First-principles data

Task: estimate the PET-OMAD-S (machine-learned potential) result for Sn replacing In in tetragonal InIr2Zr in I4/mmm, tetragonal (1 out of 8).
Answer: substitution energy -0.20 eV

Task: estimate the GGA-PBEsol result for Hf substituting for Zr in Zr2AuB2 in Cmmm (1 in 12).
Answer: DOS within ~0.4 eV of E_F 0.473 states/eV per atom

Task: estimate the HSE06 hybrid DFT result for triclinic AlMnY3PS6 in P1, triclinic (small pair separation) (remark: not the ground state; doubtful: the cell isn't fully relaxed).
Answer: computed largest spacing between adjacent energy levels near the Fermi level 0.461 eV, computed energy separation between the highest filled and lowest empty states 0.461 eV, total spin magnetic moment of the cell 8 μ_B, largest single-site spin moment (m_max) 4.364 μ_B and energy of the pair relative to the two isolated defects 0.482 eV

Task: estimate the HSE06 hybrid DFT result for the (110) facet of tetragonal GaSrN in P4/nmm, tetragonal (10.7 Å thick) (remark: doubtful: it includes the strain energy of another functional's geometry).
Answer: E_surf 0.46 J m⁻²

Q: What does HSE06 hybrid DFT give for Ti replacing Sc in hexagonal lanthanum scandate (LaScO3) in P-6m2, hexagonal (1 out of 12)?
A: The computed largest spacing between adjacent energy levels near the Fermi level is 2.727 eV and the computed energy separation between the highest filled and lowest empty states is 0.000 eV.
In the lab, undoped LaScO3 (Pnma) shows a band gap of 6.0 eV (onset of optical conductivity).

Task: estimate the PET-MAD-S 1.6 (machine-learned potential) result for a neutral Ag vacancy (site 3 of 3) in Pd2Ag5 in C2/m (28-atom cell, Ag-rich).
Answer: energy of formation 1.14 eV

Task: estimate the r2SCAN meta-GGA result for tetragonal NiCo2W in I-4m2, tetragonal.
Answer: atomic volume 11.7 Å^3/atom

Q: What does optB88-vdW give for 4Hb-tantalum(IV) sulfide?
A: The DOS within ~0.4 eV of E_F is 0.535 states/eV per atom.

Q: What does r2SCAN meta-GGA give for VHf2TaC4 in R-3m?
A: The computed E_g is 0.00 eV.

Q: What does HSE06 hybrid DFT give for the (11-20) facet of rhombohedral ZnNiIrSr in R3m, rhombohedral (8.4 Å thick)?
A: The computed E_g is 0.00 eV.

Task: estimate the PET-OMAD-S (machine-learned potential) result for tetragonal Hf5CN4 in I4/mmm, tetragonal.
Answer: bulk modulus K 260 GPa

Task: estimate the HSE06 hybrid DFT result for the (010) surface of LaCo2Ga5 in Immm (17.1 Å film).
Answer: electron work function 3.94 eV

Task: estimate the GGA-PBEsol result for orthorhombic In2Mg2Ca3 in Immm, orthorhombic (remark: without LO-TO splitting).
Answer: top zone-centre optical mode 272 cm⁻¹

Q: What does rVV10 give for Ni replacing Al in cubic Al12Mo in Im-3, cubic (8.33% Ni doping)?
A: The DOS within ~0.4 eV of E_F is 0.512 states/eV per atom.

Task: estimate the HSE06 hybrid DFT result for the (001) surface of CsC2N5 in C2/c (12.0 Å film).
Answer: computed smallest direct gap 5.944 eV

Task: estimate the r²SCAN+D3(BJ) result for Al substituting for Hg (site 3 of 3) in MgCd4Hg3S8 in P3m1 (1 in 9).
Answer: substitution energy -1.73 eV

Task: estimate the r²SCAN+rVV10 result for a 2D sheet of rhombohedral NbZr3S8 in R-3m, rhombohedral (1-layer-thick film).
Answer: DOS within ~0.2 eV of E_F 0.428 states/eV per atom

Task: estimate the rev-vdW-DF2 result for Bi substituting for Mo in MoWS2Te2 in P-6m2 (1 in 4).
Answer: substitution energy 3.51 eV

Task: estimate the PET-OMat-S (machine-learned potential) result for orthorhombic NiMoP in Pnma, orthorhombic.
Answer: minimum optical phonon frequency ω_min at the Γ point (imaginary modes negative) 134.0 cm⁻¹

Task: estimate the r2SCAN meta-GGA result for the neutral Fe vacancy (3-fold site) in orthorhombic Fe6B2Si in Immm, orthorhombic (pure-element reservoirs, 36-atom supercell) (remark: doubtful: it includes the strain energy of another functional's geometry).
Answer: energy of formation 1.38 eV

Task: estimate the r2SCAN meta-GGA result for trigonal CdSb2 in P-3m1, trigonal.
Answer: unit-cell edge length a 4.200 angstrom, c 5.545 angstrom, ρ 6.977 g cm⁻³, average nearest-neighbor distance 3.022 angstrom and smallest interatomic separation 2.994 angstrom

Q: What does rMS-RPBEl give for monoclinic ZrAsS in C2/m, monoclinic?
A: The DOS within ~0.4 eV of E_F is 0.189 states/eV per atom.

Task: estimate the HISS result for tetragonal Ga2In2BAs5 in I-4m2, tetragonal.
Answer: average electron effective mass 0.08 m_0

Task: estimate the r2SCAN meta-GGA result for tetragonal Ga4AgIr3La2 in P-4m2, tetragonal.
Answer: unit-cell edge length a 4.312 angstrom and c 10.44 angstrom

Q: What does r2SCAN meta-GGA give for the (110) surface of Sc3Te2S2 in C2/m (10.7 Å film)?
A: The DOS within ~0.2 eV of E_F is 0.266 states/eV per atom.

Task: estimate the GGA-PBEsol result for the (001) facet of orthorhombic Ga2PtZr in Pnma, orthorhombic (4.9 Å thick).
Answer: electron work function 4.49 eV

Q: What does r2SCAN meta-GGA give for Ge replacing C in tetragonal CuRbC2 in P42/mmc, tetragonal (1 out of 16)?
A: The substitution energy is 2.30 eV.

Task: estimate the HSE06 hybrid DFT result for the (110) facet of tetragonal ordered Hf0.5Zr1.5Au in P4mm, tetragonal (4.6 Å thick).
Answer: DOS within ~0.2 eV of E_F 0.936 states/eV per atom

Task: estimate the r²SCAN+SOC result for a neutral Pd vacancy (site 3 of 3) in Pd5Au2Cu in Pbam (32-atom cell).
Answer: DOS within ~0.4 eV of E_F 1.007 states/eV per atom

Task: estimate the PET-OMat-S+D3(BJ) (machine-learned potential) result for La replacing Ce in a sheet of CeH2P2O6 (1 out of 4).
Answer: substitution energy 1.00 eV

Task: estimate the PET-OMat-S (machine-learned potential) result for the (010) surface of RhCoCuAl3 in Amm2 (6.2 Å film).
Answer: E_surf 1.40 J m⁻²

Task: estimate the r2SCAN meta-GGA result for a 2D sheet of trigonal CoMn2O6 in P-31m, trigonal (2-layer-thick film).
Answer: electron affinity (EA) 7.74 eV